Computed values

At the MACE-MPA-0 (machine-learned potential) level, rhombohedral BVSi2 in R3m, No. 160 (remark: without LO-TO splitting) shows a maximum zone-center phonon frequency (no LO-TO splitting) of 512 cm^-1. At the MACE-MPA-0 (machine-learned potential) level, tetragonal TaGeSi in I4mm, No. 107 (on the lattice of WGeSi) (remark: without LO-TO splitting) shows a maximum zone-center phonon frequency (no LO-TO splitting) of 318 cm^-1. According to DFT-PBEsol, 2H-SiC in P63mc, No. 186 (started as wurtzite) (remark: without LO-TO splitting) has a maximum zone-center phonon frequency (no LO-TO splitting) of 828 cm^-1. In experiments on SiC (3-layer polytype, F-43m), the highest zone-centre phonon is 795 cm⁻¹ (Raman). At the SevenNet-l3i5+D3(BJ) (machine-learned potential) level, rhombohedral Al2PAs in R3m, No. 160 (-0.75% uniaxial strain along [11-20]) (remark: without LO-TO splitting) shows a maximum zone-center phonon frequency (no LO-TO splitting) of 422 cm^-1. According to DFT-PBE, theta-TaN (-1.5% biaxial strain in the (0001) plane) (remark: without LO-TO splitting) has a maximum zone-center phonon frequency (no LO-TO splitting) of 545 cm^-1. According to PET-MAD-S 1.6 (machine-learned potential), monoclinic GeSi8C3 in Cm, No. 8 (remark: without LO-TO splitting) has a maximum zone-center phonon frequency (no LO-TO splitting) of 787 cm^-1. According to DFT-PBE, orthorhombic Sn2ZrTiO6 in Amm2, No. 38 (remark: without LO-TO splitting) has a maximum zone-center phonon frequency (no LO-TO splitting) of 826 cm^-1. According to DFT-PBEsol, C11b Cr2Al in I4/mmm (+1% uniaxial strain along [110]) (remark: without LO-TO splitting) has a maximum zone-center phonon frequency (no LO-TO splitting) of 397 cm^-1. At the DFT-PBE level, monoclinic YSc4GaN6 in C2, No. 5 (remark: without LO-TO splitting) shows a maximum zone-center phonon frequency (no LO-TO splitting) of 623 cm^-1. At the PET-OMat-S (machine-learned potential) level, Pt3Pd5Si8 in Cm (remark: without LO-TO splitting) shows a maximum zone-center phonon frequency (no LO-TO splitting) of 385 cm^-1. According to DFT-PBE, Zn2SeTe in P-4m2 (+2% uniaxial strain along [110]) (remark: without LO-TO splitting) has a maximum zone-center phonon frequency (no LO-TO splitting) of 181 cm^-1. According to PET-OMAD-S (machine-learned potential), wurtzite InSb in P63mc (remark: without LO-TO splitting) has a maximum zone-center phonon frequency (no LO-TO splitting) of 174 cm^-1. Experimentally, InSb (F-43m) has a highest zone-centre phonon of 184.8 cm⁻¹. According to PET-OMat-S (machine-learned potential), monoclinic Ru2PtNiSi4 in Pm, No. 6 (remark: without LO-TO splitting) has a maximum zone-center phonon frequency (no LO-TO splitting) of 448 cm^-1. At the DFT-r2SCAN level, cubic Li2InPb in Fm-3m, No. 225 (remark: without LO-TO splitting) shows a maximum zone-center phonon frequency (no LO-TO splitting) of 272 cm^-1. At the MACE-MPA-0 (machine-learned potential) level, HfMoC2 in P4/mmm (remark: without LO-TO splitting) shows a maximum zone-center phonon frequency (no LO-TO splitting) of 587 cm^-1. At the MACE-MPA-0 (machine-learned potential) level, tetragonal CeTi2Ge2Sb in P4mm, No. 99 (remark: without LO-TO splitting) shows a maximum zone-center phonon frequency (no LO-TO splitting) of 219 cm^-1. At the DFT-PBEsol level, cubic Ba3SrTe4 in Pm-3m, No. 221 (+1% uniaxial strain along [110]) (remark: without LO-TO splitting) shows a maximum zone-center phonon frequency (no LO-TO splitting) of 112 cm^-1. According to DFT-PBEsol, rhombohedral AlBNAs in R3m, No. 160 (-1.5% biaxial strain in the (0001) plane) (remark: without LO-TO splitting) has a maximum zone-center phonon frequency (no LO-TO splitting) of 851 cm^-1. According to PET-OMat-S (machine-learned potential), monoclinic Sc4Al3N7 in C2/m, No. 12 (remark: without LO-TO splitting) has a maximum zone-center phonon frequency (no LO-TO splitting) of 737 cm^-1. At the r²SCAN+D3(BJ) level, W2MoS6 in P3m1 (-3% biaxial strain in the (0001) plane) (remark: without LO-TO splitting) shows a maximum zone-center phonon frequency (no LO-TO splitting) of 488 cm^-1. At the vdW-DF-cx level, hexagonal ZrMoN2 in P-6m2, No. 187 (remark: without LO-TO splitting) shows a maximum zone-center phonon frequency (no LO-TO splitting) of 622 cm^-1. At the PET-OMat-S (machine-learned potential) level, orthorhombic CoCuSn2 in Pmn21, No. 31 (remark: without LO-TO splitting) shows a maximum zone-center phonon frequency (no LO-TO splitting) of 217 cm^-1. At the PBE+D3(BJ) level, hexagonal InGaSSe in P-6m2, No. 187 (-3% uniaxial strain along [0001], other dimensions held) (remark: without LO-TO splitting) shows a maximum zone-center phonon frequency (no LO-TO splitting) of 320 cm^-1. At the MACE-MPA-0 (machine-learned potential) level, trigonal InBP2 in P3m1, No. 156 (remark: without LO-TO splitting) shows a maximum zone-center phonon frequency (no LO-TO splitting) of 584 cm^-1.